Computed values

| Formula | Space group | System | Functional | Remark | Result | experimental value |
|---|---|---|---|---|---|---|
| carbon | C2/m | uniaxially strained by -1% along [100] | MEAM (force field) | doubtful: it relaxed to a cell whose proportions differ from the given one's by over 8% | volume 6.0 Å3/atom | unstrained C (Fd-3m): volume = 5.67 Å³/atom (293 K, diffraction) |
| Hg2Zn5Te7 | I-4m2 | - | Stillinger-Weber (force field) | - | volume 29.8 Å3/atom | - |
| Sr2CuAuIn4 | Amm2 | - | r²SCAN+rVV10 | doubtful | mean density of states in a window of roughly ±0.2 eV centred on EF 0.382 states/eV per atom | - |
| SrPdCl6 | R-3 | - | PBEsol | - | E_f -1.18 eV per atom | - |
| InFeIr2 | Fm-3m | - | r²SCAN-L | - | calculated bandgap 0.00 eV | - |
| Ti3V2N4 | C2/m | pressure: 8 GPa | HSE06 | - | calculated bandgap 0.00 eV | - |
| lithium orthotantalate | Pmn21 | pressure: 7.5 GPa | GLLB-SC | doubtful | hole eff. mass (directional harmonic avg.) 2.502 mₑ | - |
| RbIrBiO6 | P312 | - | OFR2 | - | mean density of states in a window of roughly ±0.2 eV centred on EF 0.608 states/eV per atom; spin polarization P close to the Fermi level 52.67 %; max. atomic spin moment ms 0.560 μB | - |